Formula, Symmetry, Case, Method, Remark, Result, expt.
YCd4O(BO3)3, Cm, -, vdW-DF2, -, a-axis length 8.126 Å; lattice parameter b 16.188 Å; cell parameter along the c axis 3.574 Å; lattice angle β 100.18 °, -
monoclinic Cl₃Ga, C2/m, -, GGA-PBE, -, volume 38 Å³ per atom, volume = 29.31 Å³/atom (diffraction)
orthorhombic O₂₁Pb₄Se₆V₂, Fdd2, -, HSE06+D3, -, theoretical band gap E_g 3.6 eV, -
AlCV₂ MAX phase, -, -, r2SCAN+rVV10, -, heat of formation -0.6 eV per atom, "formation enthalpy = -188.3 kJ/mol, or -0.4879 eV/atom (298 K, from measured equilibrium temperature)"
orthorhombic NdO₃Sc, Pnma, -, BEEF-vdW, -, heat of formation -3.5 eV per atom, -
tetragonal Ag₂Lu, I4/mmm, -, optB88-vdW, -, heat of formation -0.4 eV per atom, -
K2ZnSn2Se6, P4/ncc, -, HSEsol, -, theoretical min. direct gap 2.59 eV, -
CoP2, P21/c, on the r2SCAN structure, PBE0, -, theoretical min. direct gap 1.38 eV, "band gap = 0.34 eV (powder, temperature dependence of resistivity)"
orthorhombic Ni₂Si, -, -, r2SCAN0, -, compression modulus 220 GPa, "bulk modulus = 147 GPa (orthorhombic Pbnm, x-ray diffraction)"
fangite (AsS₄Tl₃), -, -, optB86b-vdW, -, a-axis length 8.906 Å; lattice parameter b 10.811 Å; cell parameter along the c axis 9.123 Å, "a = 8.894, b = 10.855, c = 9.079 Å (diffraction, on the paper's own axes)"
pyrochlore O₇Ti₂Y₂, -, -, HSE06+D3, the highest polar mode's, ν_TO(Γ) 567 cm^-1, -
body-centered cubic Nb, -, -, r2SCAN+D4, -, a-axis length 3.297 Å, "a = 3.3 Å (293 K, X-ray diffraction)"
monoclinic Bi₂Cl₈Hg₃S₂, C2/m, on the r2SCAN+rVV10 structure, CAM-B3LYP, -, theoretical min. direct gap 6.87 eV, "optical gap = 3.26 eV (at an unstated temperature, by optical measurement)"
monoclinic EuKPSe₄, P2₁/m, -, HSE06+D3, -, volume 28 Å³ per atom, "volume = 29.30 Å³/atom (173 K, diffraction)"
TiB, Pnma, -, HSE06+D3, -, heat of formation -1.0 eV per atom, "formation enthalpy = -38.3 kcal/mol (298 K, high-temperature equilibrium)"
rock-salt SSr, -, on the r2SCAN+rVV10 structure, "G0W0 and the Bethe-Salpeter equation, for the lowest exciton, which may be dark or indirect", "estimated for the indirect exciton, with the direct one at 4.58 eV", theoretical optical energy gap 4.05 eV, band gap = 4.1 eV